First-principles data

hexagonal perovskite barium nickel trioxide, +1.5% biaxial strain in the (10-10) plane by vdW-DF-C09 → volume 13.2 Å³ per atom [observed: unstrained BaNiO3 (P63/mmc): volume = 13.20 Å³/atom (diffraction)]
Ca2PtSn (P4/mmm) by PBEsol → volume 23.7 Å³ per atom
KBaTi2O6 (Pmm2) by r2SCAN → volume 12.6 Å³ per atom
LiO (dilithium peroxide) (C2/m), at 3 GPa by SCAN+rVV10 → volume 8.3 Å³ per atom [observed: LiO (P63/mmc) at ambient pressure: volume = 8.37 Å³/atom (diffraction)]
YMnSi (P4/nmm) by r2SCAN → volume 18.5 Å³ per atom
VFe2Ni (P4/mmm), at 2.5 GPa by r2SCAN (remark: doubtful) → volume 11.5 Å³ per atom
Au4Ge4BiSb3 (P3m1) by PBEsol → volume 21.9 Å³ per atom
CsI3 (caesium triiodide) (R-3m) by LDA → volume 41.9 Å³ per atom [observed: CsI3 (Pnma): volume = 47.45 Å³/atom (diffraction)]
tetragonal silicon(IV) sulfide (I-42d) by SOGGA11 → volume 26.5 Å³ per atom [observed: volume = 21.34 Å³/atom (diffraction)]
2H-CuAlO2 (P63/mmc), +0.8% biaxial strain in the (10-10) plane by PBEsol → volume 10.0 Å³ per atom [observed: unstrained CuAlO2 (P63/mmc): volume = 9.99 Å³/atom (diffraction)]
Sr2BiTaO6 (Fm-3m) by PBEsol → volume 15.3 Å³ per atom
C54 titanium digermanide (Fddd) by MS-PBEl → volume 15.8 Å³ per atom [observed: volume = 15.97 Å³/atom (diffraction)]
Cs2O8IBr (I-4m2), +0.5% biaxial strain in the (001) plane by PET-OMat-S+D3(BJ) (machine-learned potential) → volume 21.7 Å³ per atom
Al2NP (P-4m2) by HSE06 → volume 14.6 Å³ per atom
Ba2GeO4 (Ama2) by r2SCAN → volume 18.0 Å³ per atom
MgZnGe (F-43m) by r2SCAN → volume 18.5 Å³ per atom
SrCaCu2 (Amm2) by r2SCAN → volume 26.0 Å³ per atom
CdTe (cadmium(II) telluride) by PET-OMat-S (machine-learned potential) → volume 36.4 Å³ per atom [observed: volume = 34.01 Å³/atom (diffraction)]
Li2SrPbAs2 (P-3m1) by r2SCAN → volume 22.8 Å³ per atom
SrHfIrAl (F-43m) by PET-OMat-S (machine-learned potential) → volume 19.5 Å³ per atom
hexagonal niobium diboride by PBEsol → volume 9.1 Å³ per atom
Ti4AgAl3 (I4/mmm) by HISS → volume 16.2 Å³ per atom
ScIn (P4/mmm) by HSE06 → volume 22.3 Å³ per atom
Nb2PtPd (P4/mmm) by HSE06 → volume 15.9 Å³ per atom
Ca2CuB (R3m) by rSCAN → volume 23.2 Å³ per atom
Rb2TiF6 (rubidium hexafluorotitanate(IV)) (Fm-3m) by LDA → volume 15.7 Å³ per atom
WNbGe2 (P-6m2) by vdW-DF3-opt2 → volume 16.4 Å³ per atom
MgZn5S4Te2 (Cm) by r2SCAN → volume 22.9 Å³ per atom
α-titanium, -2.4% biaxial strain in the (10-10) plane by TM → volume 16.7 Å³ per atom [observed: unstrained Ti (P63/mmc): volume = 17.66 Å³/atom (diffraction)]
Na2AgAsO4 (I-4) by BEEF-vdW → volume 14.9 Å³ per atom
B2 VRu, -2% biaxial strain in the (111) plane by r2SCAN → volume 13.1 Å³ per atom [observed: unstrained VRu (Pm-3m): volume = 13.50 Å³/atom (diffraction)]
Ba3Hf2PbO9 (P-3m1) by SevenNet-0 (machine-learned potential) → volume 15.3 Å³ per atom